r2SCAN run on orthorhombic ZnGeN2, uniaxially strained by -1% along [100] finished: lattice parameter along the a axis = 5.392 Å, lattice constant b = 6.448 Å, c = 5.195 Å, calculated density = 6.105 g/cm³, mean nearest-neighbour (NN) spacing = 1.896 Å, minimum first-shell coordination distance d_min of Zn = 2.025 Å; vs lab value: ZnGeN2 (ordered orthorhombic, wurtzite-derived, Pna21): a = 6.45, b = 5.462, c = 5.193 Å (powder X-ray diffraction, on the paper's own axes)
LAK run on LaMnFeSn2 (I-4m2) (remark: not the ground state) finished: density of states N(E) averaged over approximately E_F ± 0.2 eV = 0.528 states/eV per atom, electron spin polarization in an energy window around E_F = -52.58 %, max. atomic spin moment m_s = 3.940 μB
HSE06 run on Sr3Mg2Cu2As4 (P-3m1) finished: theoretical minimum direct energy gap = 1.234 eV
HSE06 run on LaAgOS (Cmme) finished: calculated density = 6.189 g/cm³, mean nearest-neighbour (NN) spacing = 2.398 Å, lattice parameter along the a axis = 5.787 Å, lattice constant b = 5.782 Å, c = 9.456 Å, ⟨d_NN⟩ (Ag site, 2-fold coordination) = 2.419 Å; vs lab value: LaAgOS (P4/nmm): density 6.3 g/cm³ (directly measured, not from X-ray cell, measured density)
LDA+U run on orthorhombic perovskite BaTiO3, [010]–[001] shear strain: +1.5% finished: relative permittivity ε_r (electronic contribution, averaged over directions) = 5.493, directionally averaged long-wavelength refractive index = 2.344; vs lab value: unstrained BaTiO3 (orthorhombic, Amm2): refractive index 2.395 (at 589 nm, least principal value); unstrained BaTiO3 (tetragonal perovskite, P4mm): electronic permittivity 5.3 (single crystal, ellipsometry)
HSE06 run on TaIrZn (Imm2) (remark: without LO-TO splitting) finished: highest Γ-point phonon frequency = 234 cm^-1
vdW-DF2 run on ScZr4Cu (P4/mmm) finished: density of states N(E) averaged over approximately E_F ± 0.2 eV = 1.256 states/eV per atom
PBEsol on HSE06 bands + SOC run on Mg2ZnO3 (Immm) finished: electron mobility averaged over all directions at 300 K = 238.6 cm² V⁻¹ s⁻¹, longitudinal electron mobility (parallel to stress, 300 K) = 246.1 cm² V⁻¹ s⁻¹, average μ_e perpendicular to the stress direction at T = 300 K = 234.8 cm² V⁻¹ s⁻¹
HSEsol run on Hf2Ti2C (P-3m1), at the lattice parameters of Hf2Ti2O (remark: without LO-TO splitting) finished: highest Γ-point phonon frequency = 632 cm^-1
MACE-MPA-0 (machine-learned potential) run on ordered PbS0.8Se0.2 (R3m) finished: enthalpy of formation = -0.43 eV atom⁻¹
HSE06 run on ordered Sn0.5Si0.5O2 (I-4) finished: theoretical energy band gap = 5.24 eV
TM run on HfRh4Zn2Si (P4/mmm) finished: enthalpy of formation = -0.83 eV atom⁻¹
HSE06 run on Mg3Sn3S2Se4 (P-3m1) finished: theoretical energy band gap = 0.00 eV
HSE06 run on Ba3PtO4 (I4/mmm) finished: volume per atom = 18.1 Å³ per atom
PBEsol run on Cu2ZnCdV2O8 (C2/m), (001)-plane biaxial strain: +4.5%, cell clamped out of plane finished: strain energy per atom = 33.38 meV/atom
PBEsol run on GeS2 (I-42d), at 4 GPa (remark: without LO-TO splitting) finished: highest Γ-point phonon frequency = 407 cm^-1